First-principles data

[HSE] Ge₉Si [R3m]: formation energy = 0.01 eV per atom
[GGA-PBEsol] Ga₃Al₂As₄Sb [R3m]: formation energy = -0.30 eV per atom
[DFT-LDA] Cs₃RbS₂ [P4̄m2]: formation energy = -1.12 eV per atom
[DFT-LDA] InGa₃As₄ [Pmm2]: formation energy = -0.29 eV per atom
[GGA-PBEsol] BeZn2STe2 [P63mc]: formation energy = -0.49 eV per atom
[GGA-PBEsol] CrMoSi₄C₆ [P3m1]: formation energy = 0.10 eV per atom
[AM05] Ti₅Co [P4/mmm]: formation energy = -0.12 eV per atom
[BEEF-vdW] magnesium molybdate (MgMoO₄) [P2₁/c]: formation energy = -2.39 eV per atom [experiment: MgMoO4 (C2/m): formation enthalpy = -335.5 kcal/mol (298 K)]
[PET-OMat-S (machine-learned potential)] CaCuP [P63/mmc]: formation energy = -0.88 eV per atom
[HSE] ZrCuAl₂ [P4/mmm]: formation energy = -0.46 eV per atom
[HSE] KBaGaO₃ [C2/m]: formation energy = -1.95 eV per atom
[HSE] KAcSnPbSe₄ [I4̄m2]: formation energy = -1.22 eV per atom
[GGA-PBEsol] Mg2LiNi [P4/mmm]: formation energy = -0.04 eV per atom
[DFT-LDA] SrGa₆ [P4/mmm] (remark: doubtful: it includes the strain energy of another functional's geometry): formation energy = -0.28 eV per atom
[rMS-RPBEl] Rb₂CsIrCl₆ [I4/m]: formation energy = -1.30 eV per atom
[GGA-PBEsol] ScSbO₄ [P2₁/c]: formation energy = -2.44 eV per atom
[r²SCAN-L] L10 iron platinum: formation energy = -0.22 eV per atom [experiment: formation enthalpy = -45.9 kJ/mol (give or take 0.02)]
[PET-OMat-S (machine-learned potential)] ZrTaRu [I4mm]: formation energy = -0.36 eV per atom
[OFR2] Ag₃PSe₄ [P4̄3m]: formation energy = -0.05 eV per atom
[GGA-PBEsol] Mg5Sc3 [I4/mmm]: formation energy = -0.03 eV per atom
[r²SCAN+rVV10] MnCo₂Sn₃ [Cmmm]: formation energy = -0.05 eV per atom
[PET-OMat-S (machine-learned potential)] CoCuAu8 [Cmmm] (remark: not the ground state; doubtful: it relaxed to a cell whose proportions differ from the given one's by over 8%): formation energy = 0.05 eV per atom
[DFT-LDA] Rb₂NaZnF₆ [Fm3̄m] (remark: doubtful: it includes the strain energy of another functional's geometry): formation energy = -2.59 eV per atom
[r²SCAN+rVV10] HgSnGaF₆ [P3]: formation energy = -2.26 eV per atom
[GGA-PBEsol] ZrVGa [I4/mmm]: formation energy = -0.41 eV per atom
[MACE-MPA-0 (machine-learned potential)] Nb₃Mo₃AgAl [R3]: formation energy = 0.01 eV per atom
[BEEF-vdW] SnHfTa2S8 [P2/m] (remark: doubtful: it includes the strain energy of another functional's geometry): formation energy = -0.99 eV per atom
[GGA-PBEsol] Sr₄Ta₂O₉ [P6₃/m]: formation energy = -3.08 eV per atom
[mBEEF] WGa [Cmcm]: formation energy = 0.21 eV per atom
[MS-B86bl] BaSrSnGe [Amm2]: formation energy = -0.66 eV per atom
[r²SCAN] InLiSn [F4̄3m]: formation energy = -0.14 eV per atom
[GGA-PBEsol] VZnGa2 [P4/mmm]: formation energy = -0.12 eV per atom